Simulation summary

r2SCAN+SOC run on monoclinic Cd₂Hg₂ZnS₅ in Cm, no. 8, neutral antisite Cd on the Hg sublattice (site 1 of 2), relative to the pure elements, supercell of 50 atoms (remark: doubtful: it includes the strain energy of another functional's geometry) finished: E_f = -1.1 eV
DFT-PBEsol run on hexagonal SrPd₂Ga in P6₃/mmc, no. 194 finished: electronic DOS in a window of about ±0.2 eV centered on the Fermi energy = 0.465 states/eV per atom, GH = 27.66 GPa, Young's modulus (Voigt–Reuss–Hill average) = 72.07 GPa, elastic stiffness constant C11 = 132.6 GPa, elastic stiffness constant C12 = 66.00 GPa, elastic stiffness constant C13 = 30.24 GPa
DFT-r2SCAN run on tetragonal Ta₃B₂ in P4/mbm, no. 127, Ag-on-Ta substitution (6-fold site), 1 out of 24 finished: electronic DOS in a window of about ±0.4 eV centered on the Fermi energy = 0.292 states/eV per atom
vdW-DF-cx run on cubic ZrRuFeSn in F4̄3m, no. 216 finished: electronic DOS in a window of about ±0.2 eV centered on the Fermi energy = 0.181 states/eV per atom, average Fermi velocity = 1.992 10⁵ m/s
PET-OMat-S (machine-learned potential) run on rock-salt cadmium selenide, Ta-on-Cd substitution, 1 out of 27 finished: ΔE_sub = 0.3 eV
HSE12s+SOC run on La2Ru2Ga2C, (100) film, about 13 Å thick (on the ordered crystal's own axes) finished: vacuum work function = 3.6 eV
DFT-r2SCAN run on orthorhombic Ir₅Al₆ (001) in Immm, no. 71, 6.3 Å slab finished: average nearest-neighbor distance = 2.530 Å, film thickness (nucleus to nucleus) = 4.377 Å, minimum nearest-neighbour distance = 2.471 Å
DFT (LDA) run on Pb3SnS4 in R-3m, (10-10) surface, 4.8 Å film finished: ionization potential (IP) = 5.1 eV
DFT-HSE06 run on tetragonal Ba₂TeH₂ (101) in I4/mmm, no. 139, 12.4 Å slab finished: E_surf = 0.5 J m-2
DFT-r2SCAN run on tetragonal Sr₄Ca₄Si₃Ge in I4mm, no. 107 finished: E_f = -0.5 eV atom⁻¹
DFT-r2SCAN run on CrB-type vanadium monoboride (100), 9.0 Å slab finished: E_surf = 4.7 J m-2
HSE12s run on orthorhombic Ag₂SiTe₃ (010) in Cmc2₁, no. 36, 3.8 Å slab finished: ionization potential (IP) = 5.7 eV
DFT-PBEsol run on hexagonal Hf₃O in P6₃22, no. 182, N-on-O substitution, 1 out of 6 finished: ΔE_sub = 1.5 eV
DFT-r2SCAN run on Pb4S3Se in Pmmn, (100) surface, 10.5 Å film finished: electron affinity = 4.2 eV
MACE-MPA-0 (machine-learned potential) run on Al2NP in Pmc21, C substituting for N, 1 in 16 finished: ΔE_sub = 2.8 eV
DFT-PBEsol run on CaBi in P4/mmm, (110) surface, 13.1 Å film finished: electronic DOS in a window of about ±0.2 eV centered on the Fermi energy = 0.478 states/eV per atom
DFT-r2SCAN run on Pt2Co4Ni3IrAl10 in Cm finished: magnetic moment = 0.3 μB per atom
DFT-PBEsol run on anti-CdI2-type dititanium oxide, Ag-on-Ti substitution, 1 out of 18 finished: electronic DOS in a window of about ±0.4 eV centered on the Fermi energy = 0.524 states/eV per atom
BLYP run on rhombohedral HfZr₂MoC₄ (112̄0) in R3m, no. 160, 4.8 Å slab (remark: doubtful) finished: electronic DOS in a window of about ±0.2 eV centered on the Fermi energy = 0.520 states/eV per atom
DFT-r2SCAN run on PdCo7Si2Ge2 in Pm, neutral B interstitial, 24-atom cell finished: electronic DOS in a window of about ±0.4 eV centered on the Fermi energy = 0.524 states/eV per atom, electron spin polarization in an energy window around EF = -26.60 %, total spin moment per cell = 9.258 Bohr magnetons, maximum atom-resolved spin moment = 1.176 Bohr magnetons
DFT-r2SCAN run on trigonal Pb₂SnSTe₂ in P3m1, no. 156 finished: lattice constant a = 4.445 Å, cell length c = 11.05 Å
r2SCAN+SOC run on BaNiGe in Pnma finished: volume = 25 Å³/atom; vs measured: volume = 25.03 Å³/atom (293 K, diffraction)
r2SCAN+D3(BJ) run on tetragonal Mg₂ScZn (100) in I4/mmm, no. 139, 9.0 Å slab (remark: doubtful: it includes the strain energy of another functional's geometry) finished: E_surf = 1.3 J m-2
DFT-r2SCAN run on rhombohedral Ga₄Al₃P₄As₃ in R3m, no. 160, neutral Al vacancy (site 1 of 3), relative to the pure elements, supercell of 42 atoms finished: E_f = 5.5 eV
DFT-HSE06 run on tetragonal Ni₄Zn₃Ge (100) in I4/mmm, no. 139, 7.7 Å slab finished: calculated Eg = 0.0 eV
DFT-HSE06 run on tetragonal Ba₃ZrTa₂O₉ in P4/mmm, no. 123, neutral Zr self-interstitial, 30 atoms per supercell finished: electronic DOS in a window of about ±0.4 eV centered on the Fermi energy = 0.206 states/eV per atom
DFT-HSE06 run on tetragonal HfTe₄ in P4/mcc, no. 124 finished: volume = 32 Å³/atom
DFT-PBEsol run on half-Heusler TaCoSn in F-43m, Al substituting for Sn, 1 in 8 (remark: doubtful) finished: total spin moment per cell = 0.234 Bohr magnetons, maximum atom-resolved spin moment = 0.022 Bohr magnetons
LDA (VWN) run on orthorhombic BiSF in Pnma, no. 62 finished: calculated Eg = 1.7 eV
r2SCAN+SOC run on triclinic La₃Rh₂In₃ in P1̄, no. 2, neutral In vacancy (3-fold site), relative to the pure elements, supercell of 32 atoms (remark: doubtful: it includes the strain energy of another functional's geometry) finished: E_f = 2.2 eV
DFT-HSE06 run on InAl3P2Sb2 in R3m, (11-20) surface, 10.5 Å film finished: calculated Eg = 1.3 eV
rVV10 run on triclinic GaSe₂ in P1̄, no. 2, ultrathin sheet, thickness of 2 layers finished: orientationally averaged effective hole mass (harmonic average) = 1.830 m₀